{"formula": "hexagonal Ti4C2SbP", "sg": "P-6m2, No. 187", "xc": "PET-OMAD-S (machine-learned potential)", "remark": "without LO-TO splitting", "highest optical phonon frequency at Γ [cm⁻¹]": 592}
{"formula": "trigonal PtSi4C4Sn", "sg": "P3m1, No. 156", "case": "(11-20)-plane biaxial strain: +1.5%", "xc": "GGA-PBEsol", "remark": "without LO-TO splitting", "highest optical phonon frequency at Γ [cm⁻¹]": 862}
{"formula": "tetragonal LaNbO4", "sg": "P4/nbm, No. 125", "xc": "HSE06 hybrid DFT", "remark": "without LO-TO splitting", "highest optical phonon frequency at Γ [cm⁻¹]": 810, "experiment": "LaNbO4 (monoclinic fergusonite, C2/c): highest zone-centre phonon = 803.4 cm⁻¹ (powder, 300 K, Raman spectroscopy)"}
{"formula": "monoclinic Ba4SnSiTe8", "sg": "Pm, No. 6", "xc": "r2SCAN meta-GGA", "remark": "without LO-TO splitting", "highest optical phonon frequency at Γ [cm⁻¹]": 354}
{"formula": "Au2CdI4", "sg": "I-42m", "xc": "HSE06 hybrid DFT", "remark": "without LO-TO splitting", "highest optical phonon frequency at Γ [cm⁻¹]": 139}
{"formula": "AsSeCl", "sg": "P3m1", "case": "+3% biaxial strain in the (0001) plane, other dimensions held", "xc": "HSE06+D3", "remark": "without LO-TO splitting", "highest optical phonon frequency at Γ [cm⁻¹]": 271}
{"formula": "WMoRu3Rh3", "sg": "Amm2", "xc": "GGA-PBEsol", "remark": "without LO-TO splitting", "highest optical phonon frequency at Γ [cm⁻¹]": 260}
{"formula": "trigonal SrCaAu2Ga2", "sg": "P-3m1, No. 164", "case": "under uniaxial strain of +0.75% in the [1-100] direction", "xc": "SevenNet-0 (machine-learned potential)", "remark": "without LO-TO splitting", "highest optical phonon frequency at Γ [cm⁻¹]": 175}